Task: estimate the optB88-vdW result for O9 Sr3 Ti2 Zr1 [P-3m1] (+1.2% biaxial strain in the (0001) plane).
Answer: calculated VBM–CBM gap 2.08 eV

Task: estimate the LDA result for Al2 Ni1 [Cmmm].
Answer: calculated VBM–CBM gap 0.00 eV

Task: estimate the PBEsol result for C2 N3 Ta4 V1 [P3m1].
Answer: calculated VBM–CBM gap 0.00 eV

Measurements on Cd0.5Ca0.5O (alloy, Fm-3m) find an optical gap of 2.83 eV.
Task: estimate the r2SCAN+rVV10 result for Ca1 Cd1 O2 [P3121].
Answer: calculated VBM–CBM gap 1.96 eV

In experiments on unstrained WSe2 (2H, P63/mmc), the band gap is 1.2 eV (bulk, indirect).
Q: What does DD-RSH-CAM give for 2H-tungsten diselenide (-1% uniaxial strain along [0001])?
A: The calculated VBM–CBM gap is 1.39 eV.

Q: What does rev-vdW-DF2 give for Al1 In3 N2 P2 [Amm2]?
A: The calculated VBM–CBM gap is 0.00 eV.

Task: estimate the B1WC result for ordered Sn0.25Si0.75 [Pmmn] (-2.25% biaxial strain in the (010) plane, other dimensions held).
Answer: calculated VBM–CBM gap 0.77 eV

Task: estimate the HSE06 result for B3 V2 [Cmcm] (+2% biaxial strain in the (001) plane, other dimensions held).
Answer: calculated VBM–CBM gap 0.00 eV